Compound & Space group & Functional & Remark & Result & measured \\
\hline
Y2Be4O7 & P-4 & r2SCAN meta-GGA & - & V/N 10.2 Å3/atom & - \\
lithium magnesium nitride & P42/mmc & an optimally tuned hybrid & - & calculated energy band gap 4.09 eV & LiMgN (alloy, Fm-3m): band gap = 3.3 eV \\
SrYb2(PO4)2 & R-3m & r2SCAN+rVV10 & - & density 6.78 g/cm^3; energy relative to the most stable decomposition products 33 meV atom⁻¹; cohesive energy per atom 5.92 eV/atom & - \\
Tl3PS4 & I-43m & r2SCAN meta-GGA & - & V/N 27.8 Å3/atom & Tl3PS4 (Pnma): volume = 26.53 Å³/atom (diffraction) \\
TiVF6 & P312 & r2SCAN+U & - & maximum local magnetic moment 2.13 Bohr magnetons; saturation magnetization 0.35 T; min(E_non-FM) − E_FM 15 meV per magnetic atom & - \\
Ca2GeICl4 & P-3m1 & HSE06 hybrid DFT & - & calculated energy band gap 0.29 eV & - \\
Hg2P2Se6 & C2/c & HSE06+D3 & - & V/N 24.4 Å3/atom & volume = 25.06 Å³/atom (diffraction) \\
Sn6As2Te3 & R-3m & rev-vdW-DF2 & - & density 6.42 g/cm^3; energy relative to the most stable decomposition products 19 meV atom⁻¹; D(E_F) 0.13 per eV per atom & - \\
Tl3AuTeO5 & P-1 & r2SCAN meta-GGA & - & density 9.50 g/cm^3; cohesive energy per atom 3.44 eV/atom & - \\
YMoN3 & Pnma & r2SCAN meta-GGA & - & density 5.13 g/cm^3; cohesive energy per atom 5.94 eV/atom & - \\
ScMnCo4Al2 & I41/amd & r2SCAN meta-GGA & - & ΔE_f -0.37 eV/atom & - \\
PH5Cl4 & Cc & r2SCAN+D4 & - & ΔE_f -0.52 eV/atom & - \\
Rb6Fe2O5 & Cm & r2SCAN meta-GGA & - & V/N 22.4 Å3/atom & - \\
Ni3InAlSe2 & R-3m & r2SCAN meta-GGA & the magnetic order is undecided & maximum local magnetic moment 0.10 Bohr magnetons; saturation magnetization 0.03 T; magnitude of the spin polarisation P at the Fermi energy 22 %; min(E_non-FM) − E_FM 0.7 meV per magnetic atom & - \\
rocksalt yttrium monosulfide & Fm-3m & r2SCAN meta-GGA & - & ΔE_f -2.26 eV/atom & - \\
AgAu(CN)4 & P2/c & r2SCAN meta-GGA & - & density 3.46 g/cm^3; energy relative to the most stable decomposition products 586 meV atom⁻¹; cohesive energy per atom 5.03 eV/atom & - \\
LiBaBi & P-62m & r2SCAN+rVV10 & - & ΔE_f -0.98 eV/atom & - \\
Ba4Fe3CrO8 & P4/mmm & r2SCAN meta-GGA & - & density 5.98 g/cm^3; cohesive energy per atom 5.22 eV/atom; D(E_F) 0.038 per eV per atom & - \\
defect chalcopyrite mercury gallium selenide & - & r2SCAN meta-GGA & - & electronic part of the relative permittivity at the r²SCAN level 7.62 & - \\
Mg3SiO4F2 norbergite & - & r2SCAN meta-GGA & - & electronic part of the relative permittivity at the r²SCAN level 2.46 & - \\
lithium fluoroborate & Cmcm & a fit to the RPA's screening (on r2SCAN's bands) & - & range-separation parameter μ 1.53 Å⁻¹ & - \\
KGdSe2 & R-3m & r2SCAN meta-GGA & - & elastic shear modulus 25.1 GPa; E 62 GPa & - \\
Rb2AgSbI6 & P-3 & HSE06 hybrid DFT & - & calculated direct gap E_g^dir 2.93 eV & - \\
NaSbBr6 & R-3 & AFQMC on cohesion (with the RPA's size correction) & - & E_coh (AFQMC) 2.31 eV/atom; fraction of the cohesive energy due to electron correlation 53 % & - \\